compound; symmetry; system; experiment; method; remark; result
WOs2Ni; P4/mmm; -; -; LDA; -; "DOS within ~0.2 eV of EF 0.487 states/eV per atom; ⟨vF⟩ 5.500 10⁵ m/s"
MgZn4Se4Te; Imm2; -; -; HSE06; -; computed direct band gap 2.221 eV
AgCuInGaSe4; I-4; (100) in-plane biaxial strain of +2%; -; SOGGA; -; average volume per atom 24 Å3/atom
C3ClN; P21/m; at 1.5 GPa; -; HSE06+D3; -; "longest center-to-vertex distance in the C coordination polyhedron 1.354 Å; relative volume change -13.57 %"
α-TeVO4; P21/c; -; a = 5.099, b = 4.934, c = 12.672 Å (crystal structure determination, on the paper's own axes); r²SCAN; -; "cell length a 5.090 Å; b 4.931 Å; c-axis lattice parameter 12.66 Å; density 5.275 g cm⁻³; mean nearest-neighbor separation 1.843 Å; lattice angle β of the conventional cell 106.0 degrees"
Ag7Ni2; Fmmm; -; -; WC; -; DOS within ~0.2 eV of EF 0.552 states/eV per atom
CoPtCu6; P-6m2; -; -; rMS-RPBEl; -; average volume per atom 12 Å3/atom
C6H21AlN3P; Cc; -; -; HSE06+D3(BJ); -; computed direct band gap 5.848 eV
CrB-type MnB; -; (010) in-plane biaxial strain of +0.8%; unstrained MnB (Cmcm): saturation moment per atom 0.77 μB (10 K, vibrating-sample magnetometry); PBEsol; -; net spin moment 0.8 μ_B/atom
ZnTe; R-3m; -; ZnTe (F-43m): electron mass 0.12 m_e (weighted average over directions); HSE06+D3(BJ); doubtful; me* 0.20 m₀
SrMoS4; I41/amd; (001) in-plane biaxial strain of +1.5%; -; PBEsol; -; me* 0.54 m₀
YP; Cmcm; -; -; rMS-RPBEl; -; DOS within ~0.2 eV of EF 0.065 states/eV per atom